Simulation summary

[DFT-PBEsol] Pd in Fm-3m, No. 225: volume = 14.5 Å³/atom; vs observed: volume = 14.71 Å³/atom (diffraction)
[PET-OMAD-S (machine-learned potential)] β-Sn, (001) in-plane biaxial strain of +0.8%: energy relative to the unstrained cell = 1.096 meV/atom, mean in-plane stress, positive in tension = 0.805 GPa
[SCAN] ScCuSn in F-43m (remark: doubtful: it includes the strain energy of another functional's geometry): formation energy = -0.68 eV/atom
[WC] SbBN2 in P-4m2, No. 115, in the AlBN2 lattice: density of states within about 0.2 eV of the Fermi level = 0.366 states/eV per atom, mean Fermi velocity = 4.031 10⁵ m/s
[DFT-PBEsol] YTaO4 in I4_1/amd, No. 141: hole mass (harmonic mean over directions) = 4.849 m_e, shear modulus (Hill average) = 42.55 GPa, Young's modulus (Hill average) = 115.7 GPa, elastic constant C11 = 242.2 GPa, elastic constant C12 = 73.19 GPa; vs observed: YTaO4 (P2/c): Young's modulus = 182 GPa (film, nanoindentation)
[mBJ] ZrO2 in P4_2/nmc, No. 137, uniaxial [110] strain of +1%: mean electron effective mass = 0.98 m_e
[DFT-PBEsol] ZrInN2 in P4/mmm, No. 123, superlattice, 1/1 stacking: density = 7.800 g/cm³, mean distance to the nearest neighbour = 2.299 Å, lattice constant a = 3.251 Å, lattice constant c = 4.714 Å, mean distance from Zr to its 6 nearest neighbours = 2.318 Å, mean distance from In to its 6 nearest neighbours = 2.318 Å
[DFT-PBE] TiVC2 in P4/mmm, No. 123: formation energy = -0.67 eV/atom